Simulation summary

Si2GeSn [P3m1], -0.75% uniaxial strain along [1-100] | GGA-PBEsol | wavenumber of the lowest-lying optical phonon at the Brillouin zone centre (negative if imaginary) 57.12 cm^-1
WMoS4, two-dimensional (2D) nanosheet, -1% in-plane biaxial strain | GGA-PBE | EA 3.93 eV
InAlN2 [P3m1, trigonal], -0.75% strain applied along the [0001] axis | GW (G0W0 from PBE) | calculated direct gap Eg,dir 1.793 eV; vs experiment: Al0.5In0.5N (alloy, wurtzite, P63mc): optical gap 2.56 eV (film, sputtered on sapphire, degenerate n-type 10^20-10^21 cm-3, Burstein-Moss shifted)
W3SnSe5Te3 [Pm, monoclinic] | PBE+D3(BJ) | mean density of states in a window of roughly ±0.4 eV centred on EF 0.286 states/eV per atom
GaBNP [P-6m2, hexagonal], ε_biax = +1.2% in the (0001) plane | PBE+D3(BJ) | E(ε) − E(0) 7.246 meV/atom | average in-plane stress (σxx + σyy)/2 (tensile > 0) 6.427 GPa
LaAuAl3 [I4mm, tetragonal] | SevenNet-0 (machine-learned potential) | ΔHf -0.67 eV per atom
Cu (copper) | GGA-PBE | mean density of states in a window of roughly ±0.2 eV centred on EF 0.298 states/eV per atom | average vF 10.94 10⁵ m/s
wurtzite SiGe [P63mc, hexagonal] | HSE06 | calculated band gap 1.01 eV; vs experiment: Si0.5Ge0.5 (alloy, amorphous): optical gap 1.45 eV (film, hydrogenated a-Si,Ge:H, about 50 at.% Ge, glow discharge, Tauc plot)
InGaSTe [Pm, monoclinic] | GGA-PBE (remark: doubtful) | harmonic mean of the directional hole effective masses 1.606 m0
CdZnS2 [P3m1], -3% biaxial strain in the (11-20) plane | GGA-PBEsol | atomic volume 21.3 A^3/atom
MgCdTe2 [P3m1, trigonal] | GGA-PBEsol | atomic volume 33.6 A^3/atom
FeCo2 [P-6m2, hexagonal], pressurized to 4 GPa | GGA-PBEsol (remark: doubtful: a reported test of magnetic order or of stability may not show what is said of it) | largest local spin magnetic moment μ_spin 1.573 μ_B
Mn5Se8 [C2/m, monoclinic] | GGA-PBEsol | D_calc 6.501 g/cc | average distance from each atom to its closest neighbor 2.412 Å | unit-cell parameter a 10.79 Å | unit-cell parameter b 7.094 Å | c lattice constant 6.051 Å | β (conventional cell) 91.00 degrees
Ga2PAs [Pmn21, orthorhombic], ε_biax = -2% in the (001) plane | GGA-PBEsol (remark: doubtful) | ε(0) 13.7
Rb3Ca2Cl7 [I4/mmm, tetragonal], ε_biax = +2% in the (110) plane | GGA-PBEsol | unit-cell parameter a 5.319 Å | c lattice constant 27.32 Å | D_calc 2.513 g/cc | average distance from each atom to its closest neighbor 2.855 Å | minimum distance from Rb to its nearest neighbors 3.258 Å | distance from rubidium to the furthest atom in its first coordination sphere 3.852 Å
high-temperature clinoenstatite (magnesium metasilicate), ε_biax = -1% in the (010) plane | GGA-PBE | atomic volume 10.3 A^3/atom; vs experiment: unstrained MgSiO3 (Pbca): volume 10.41 Å³/atom (diffraction)
Pb2FeBiO6 [Fm-3m, cubic], pressurized to 5 GPa | GGA-PBE (remark: not the ground state) | mean density of states in a window of roughly ±0.2 eV centred on EF 0.202 states/eV per atom | spin polarization P close to the Fermi level -79.13 % | largest local spin magnetic moment μ_spin 2.505 μ_B
Pb2Hg3SeTe4 [Imm2, orthorhombic], shear strain of +3.6% between the [001] and [100] directions | HSE06 | calculated band gap 0.92 eV
B2NAs [C2/m, monoclinic] | rVV10 | mean As-site bond distance (CN = 3) 2.154 Å
TiTaSiGe [Pmmm, orthorhombic], -1% strain applied along the [100] axis | AM05 | calculated band gap 0.00 eV
epsilon-dititanium nitride, pressurized to 4 GPa | r²SCAN | mean density of states in a window of roughly ±0.2 eV centred on EF 0.436 states/eV per atom
La3TiAl2O9 [P4/mmm, tetragonal], ε_biax = +1% in the (001) plane | GGA-PBE | mean density of states in a window of roughly ±0.4 eV centred on EF 0.166 states/eV per atom | spin polarization P close to the Fermi level 39.64 % | largest local spin magnetic moment μ_spin 0.611 μ_B
Nb2CN [Pm, monoclinic] | r2SCAN+D3(BJ) | mean density of states in a window of roughly ±0.4 eV centred on EF 0.341 states/eV per atom
CsLuC2O6 [C2/c], at 20 GPa | PBE+D3(BJ) | atomic volume 11.3 A^3/atom